YbIn2 (10-10) (P63/mmc) was studied in r2SCAN+rVV10, where its E_vac − E_F equals 4.5 eV.

Within DD-r2SCANH, magnesium chromate (MgCrO4) (Cmcm) is found to have a calculated band gap of 5.1 eV.

Within DFT-r2SCAN, RhPt (R-3m) is found to have a crystal density of 17.04 g/cc, a formation energy ΔE_cp relative to the most competing phases of 26 meV/atom, a cohesive energy per atom of 5.54 eV/atom and a D(E_F) of 1.64 per eV per atom.

olivine lithium manganese arsenate (101) was studied in r2SCAN+U, where its specific surface energy equals 0.7 J m-2.

Within DFT-r2SCAN, interstitial F in TiIrO4 (Cmmm) is found to have an E_bind (single F interstitial) of -0.42 eV, a relaxation volume of one F interstitial of 2.2 Å^3 and a change in total magnetization of the cell upon insertion of one F atom of 0.14 μB.

Ti3Nb2C5 (C2/m) was studied in DFT-r2SCAN, where its crystal density equals 6.10 g/cc, its formation energy ΔE_cp relative to the most competing phases equals 4 meV/atom, its cohesive energy per atom equals 7.37 eV/atom and its D(E_F) equals 0.27 per eV per atom.

The (111) surface of SrCaLaBiO6 (Pc) was studied in DFT-r2SCAN, where its specific surface energy equals 1.1 J m-2.

In the lab, SrGeO3 (C2/c) shows a volume of 15.91 Å³/atom (293 K, diffraction). strontium germanate (SrGeO3) (P21/c) was studied in r2SCAN+rVV10, where its volume per atom equals 15 A^3/atom.